- Al8Se5S3 (P3m1): PBE+D3(BJ) mean atomic volume 23 Å^3/atom
- AgAuTe (Cmcm): DFT-PBEsol (remark: doubtful) length of lattice vector a 4.400 angstrom
- rhombohedral AlGa2InO6 (R3), (0001)-plane biaxial strain: +1%, cell clamped out of plane: DFT-PBE computed minimum direct energy gap 2.343 eV
- rhombohedral CoIrSi4 (R-3m): DFT-PBE ΔEf -0.5 eV/atom
- Ga2Ir (P4/mmm): DFT-PBEsol electronic density of states near the Fermi level (within about 0.2 eV) 0.446 states/eV per atom
- cubic GeNi4O8Si (F-43m), (001) in-plane biaxial strain of -4.5%: rigid-ion Morse (force field) mean atomic volume 9 Å^3/atom
- TiO2 (Fd-3m): DFT-PBEsol mean atomic volume 24 Å^3/atom [experiment: TiO2 (P42/mnm): volume 10.38 Å³/atom (diffraction)]
- Sc3YB2N6 (Cm): MACE-MPA-0 (machine-learned potential) lowest q = 0 optical phonon frequency ν_opt (minus sign if imaginary) -30.53 cm-1
- rhombohedral Ge7Sn3 (R3m): PET-OMat-S (machine-learned potential) lowest q = 0 optical phonon frequency ν_opt (minus sign if imaginary) 29.30 cm-1
- tetragonal Br2CsIPb (P4/mmm), (100) in-plane biaxial strain of +0.8%: PBE+D3 mean atomic volume 46 Å^3/atom
- trigonal Al2InNP2 (P3m1): PET-MAD-S 1.6+D3(BJ) (machine-learned potential) elastic constant C44 40.65 GPa, isotropic Poisson ratio (VRH) 0.318, theoretical Vickers hardness (Hv, empirical model) 5.895 GPa, polycrystalline longitudinal elastic wave velocity vl 6.303 km s⁻¹, aggregate shear-wave velocity VS 3.254 km s⁻¹, θD^el 411.1 K
- tetragonal Hf3O8Zr (P-4m2), (100) in-plane biaxial strain of -1%: DFT-r2SCAN strain energy per atom 2.429 meV atom⁻¹, ⟨σ∥⟩ (tension positive) -3.261 GPa